We ran r2SCAN on La4PbSnNF (space group Pmn21) and found that its density ρ is 6.51 g/cc, its crystal binding energy relative to isolated atoms is 5.01 eV atom⁻¹ and its DOS(E_F) is 0.185 per eV per atom.

In the lab, TaSi2 (P6222) shows a density of 9.14 g/cm³ (given as specific gravity). When TaSi2 (space group Cmcm) is calculated with r2SCAN, the density ρ is 8.80 g/cc, the formation energy with respect to competing phases is 209 meV atom⁻¹, the crystal binding energy relative to isolated atoms is 6.02 eV atom⁻¹ and the DOS(E_F) is 0.37 per eV per atom.

When Bi4FeGa3O12 (space group R3c) is calculated with r²SCAN+U, the B_0 is 115 GPa.

When RuTaO4 (space group I41md) is calculated with r2SCAN, the shear modulus is 100 GPa and the E-modulus is 264 GPa.

When Ta6In3C4 (space group P-3m1) is calculated with r2SCAN, the mean atomic volume is 15.0 Å³ per atom.

We ran r2SCAN on Hg2Nb2O7(011) (space group Ima2) (remark: may be polar) and found that its γ_surf is 1.07 J m-2.

Experiment gives Ta2O5 (Amm2) a band gap of 4.0 eV (powder, diffuse reflectance). Experiment gives Ta2O5 (phase not stated) a band gap of 4.0 eV (approximate) and a density of 8.02 g/cm³. When Ta2O5 (space group C2/m) is calculated with HSE06, the calculated smallest direct band-gap energy E_g,dir is 3.65 eV, the calculated E_g^SOC is 3.10 eV, the density ρ is 7.45 g/cc and the formation energy with respect to competing phases is 13 meV atom⁻¹.

When Ag3SbS4 (space group C2) is calculated with r²SCAN+rVV10, the heat of formation is -0.16 eV atom⁻¹.

When In2GaAlP4 (space group Pc) is calculated with r²SCAN with spin-orbit coupling, the ΔE_valley (VBM, r2SCAN) is 0.000 meV.

When full-Heusler Fe2TiGe (space group Fm-3m) is calculated with r2SCAN, the heat of formation is -0.29 eV atom⁻¹.

We ran r²SCAN+rVV10 on Li6Ba2SrTe6 (space group R-3) and found that its Wulff-averaged surface energy is 0.35 J m-2, its percentage area of the main crystallographic form in the equilibrium habit is 81 %, its flatness of the Wulff polyhedron is 1.1, its elongation of the equilibrium crystal shape is 1, its sphericity of the Wulff shape is 0.84 and its formation energy ΔE_f for a 5 nm crystallite is -1.432 eV atom⁻¹.

We ran r2SCAN on Tm2CuAl (space group P4/mmm) and found that its shear modulus is 44 GPa and its E-modulus is 112 GPa.

We ran r2SCAN on the (001) surface of PdHf7O16 (space group P1) (remark: may be polar) and found that its γ_surf is 1.33 J m-2.

We ran HSE06 on chalcopyrite GaAlN2 and found that its calculated smallest direct band-gap energy E_g,dir is 4.27 eV.

When SrErPt4 (space group F-43m) is calculated with r2SCAN, the density ρ is 15.04 g/cc and the DOS(E_F) is 0.699 per eV per atom.

When TlW2O6F (space group C2) is calculated with r²SCAN+rVV10, the heat of formation is -2.26 eV atom⁻¹.

We ran r2SCAN on LuIr4B4 (space group P42/nmc) and found that its net magnetization is 0.00 Bohr magnetons per atom.

We ran r2SCAN on W9PbAs2 (space group P4/mmm) and found that its heat of formation is 0.05 eV atom⁻¹.

When Hf3ZrO6 (space group Cmm2) is calculated with LDA, the shear modulus is 143 GPa and the E-modulus is 365 GPa.

We ran HSE06 on Mg2SnO4 (space group P4_122) and found that its calculated smallest direct band-gap energy E_g,dir is 4.86 eV.

We ran r2SCAN on Ni12Ga4N3 (space group Im-3m) and found that its density ρ is 8.43 g/cc, its crystal binding energy relative to isolated atoms is 4.47 eV atom⁻¹ and its DOS(E_F) is 0.34 per eV per atom.

When Tl11Sr12AuBr24Cl12 (space group Imm2) is calculated with r²SCAN+rVV10, the density ρ is 4.87 g/cc and the crystal binding energy relative to isolated atoms is 3.65 eV atom⁻¹.

We ran r²SCAN+rVV10 on Mg3In4(8-3-52) (space group R-3) and found that its work function φ is 3.86 eV.

When Ti4Sn14IrNbO40 (space group P-1) is calculated with r²SCANh, the mean atomic volume is 11.6 Å³ per atom.

When WMnFeAl (space group F-43m) is calculated with r2SCAN, the shear modulus is 164 GPa and the E-modulus is 409 GPa.

When the (311) surface of Os2TiSn (space group Fm-3m) is calculated with r²SCAN+rVV10, the work function φ is 4.28 eV.

We ran r2SCAN on the (102) surface of β-NbO(PO4) (space group P2_1/c) and found that its γ_surf is 1.22 J m-2.

We ran r2SCAN on Co7Ge (space group C2/m) and found that its heat of formation is 0.00 eV atom⁻¹.

When LiAlSiO4(010) (space group Pnma) is calculated with r2SCAN (remark: may be polar), the γ_surf is 1.52 J m-2.

We ran r2SCAN on FeRuGe3 (space group P-4c2) and found that its mean atomic volume is 14.5 Å³ per atom.

When BeB2O4 (space group R-3) is calculated with r2SCAN, the shear modulus is 172 GPa and the E-modulus is 425 GPa.

When Zn4B6O13 (space group I-43m) is calculated with HSE06 (remark: or more), the smallest HSE06 direct gap between the first and second conduction bands near the band edge is 3 eV.